Formula, Symmetry, Case, lab value, Theory, Result
L12 PdAu₃, Pm-3m, -, -, MS2, unit-cell parameter a 4.022 angstrom
NaCl-type LaTe, -, -, -, r²SCAN+rVV10, cohesive energy 5.21 eV per atom
tetragonal LuAu₂, I4/mmm, -, -, "PET-MAD (a learned potential that was trained on r²SCAN), at its own relaxed structure and not DFT's", formation enthalpy -0.89 eV per atom
orthorhombic RbSb, P2₁2₁2₁, geometry optimized at the r²SCAN+rVV10 level, band gap = 0.88 eV, HLE17, theoretical direct gap Eg^dir 0.94 eV
rhombohedral perovskite PrAlO₃, -, -, "a = 5.334, c = 12.984 Å (neutron powder diffraction)", r²SCAN0, unit-cell parameter a 5.321 angstrom; c-axis length 12.925 angstrom
hexagonal Pd₂Si, -, -, "Debye temperature = 337 K (calorimetric, low-temperature specific heat)", OFR2, longitudinal sound speed 5.30 km/s; vT 2.38 km/s; Debye temperature 324 K
geversite (PtSb₂), -, -, volume = 22.28 Å³/atom (diffraction), vdW-DF3-opt2, cell volume per atom 23.1 Å3/atom
α-CaB₄O₇, -, -, -, MS2, unit-cell parameter a 7.831 angstrom; b lattice parameter 9.873 angstrom; c-axis length 14.390 angstrom; lattice angle β 121.34 degrees
tetragonal Cd₃P₂, -, -, a = 8.764 Å (tetragonal), r²SCAN-L, unit-cell parameter a 8.828 angstrom; c-axis length 12.353 angstrom
L12 CoPt₃, -, -, volume = 14.06 Å³/atom (diffraction), RPBE, cell volume per atom 15.0 Å3/atom
rock-salt NaI, -, -, optical gap = 5.6 eV (lowest absorption peak), revPBE, theoretical direct gap Eg^dir 3.64 eV
B2 LaAg, -, -, "a = 3.814 Å (CsCl type, polycrystal, 298 K, X-ray diffraction)", GGA-PBEsol, unit-cell parameter a 3.753 angstrom
helvine (Be₃Mn₄Si₃O₁₂S), -, -, -, HSE06, elastic stiffness coefficient c33 175 GPa; elastic stiffness coefficient c44 56.4 GPa; elastic stiffness coefficient c66 56.4 GPa
hexagonal close-packed Tc, -, -, "shear modulus = 124 GPa (hcp, polycrystal, 78 K), Young's modulus = 318 GPa (hcp, polycrystal, 298 K), Poisson's ratio = 0.31 (hcp)", r²SCAN, polycrystalline shear modulus G 131 GPa; orientation-averaged Young's modulus 346 GPa; isotropic Poisson's ratio 0.319; elastic stiffness coefficient c11 507 GPa; elastic stiffness coefficient c12 254 GPa; elastic stiffness coefficient c13 193 GPa
half-Heusler MnNiSb, -, -, -, optB88-vdW, formation enthalpy -0.17 eV per atom
rock-salt HfC, Fm-3m, -, C44 = 180 GPa, vdW-DF3-opt2, elastic stiffness coefficient c33 539 GPa; elastic stiffness coefficient c44 171 GPa; elastic stiffness coefficient c66 171 GPa
orthorhombic CsGdCdSe₃, Cmcm, -, "volume = 31.48 Å³/atom (153 K, diffraction)", HSE06, cell volume per atom 33.0 Å3/atom
cubic CoSe2, Pa-3, -, -, MS2, spin moment at the Co site 1.03 μ_B
α-Bi2O3, P21/c, -, "formation enthalpy = -574 kJ/mol (monoclinic, 298 K)", revPBE+D3, formation enthalpy -1.22 eV per atom
cubic NaBrO₃, P2₁3, -, -, PBE0, theoretical direct gap Eg^dir 7.34 eV
rhombohedral Bi2Te3, R-3m, -, "a = 4.38, c = 30.436 Å (rhombohedral tetradymite, 300 K, hexagonal setting, powder XRD)", LAK, unit-cell parameter a 4.536 angstrom; c-axis length 33.020 angstrom
rock-salt NaCl, Fm-3m, -, "bulk modulus = 25 GPa (rocksalt, adiabatic)", revPBE, bulk modulus K 20 GPa
tetragonal TlInSe2, I4/mcm, -, "smallest direct gap = 1.36 eV (TlSe type, single crystal, forbidden direct transition, extrapolated to zero pressure, optical absorption)", BLYP, theoretical direct gap Eg^dir 0.97 eV
rutile NiF₂, P4₂/mnm, -, "ordered moment = 2 μB (tetragonal, for Ni, 23 K)", GGA-PBE, spin moment at the Ni site 1.61 μ_B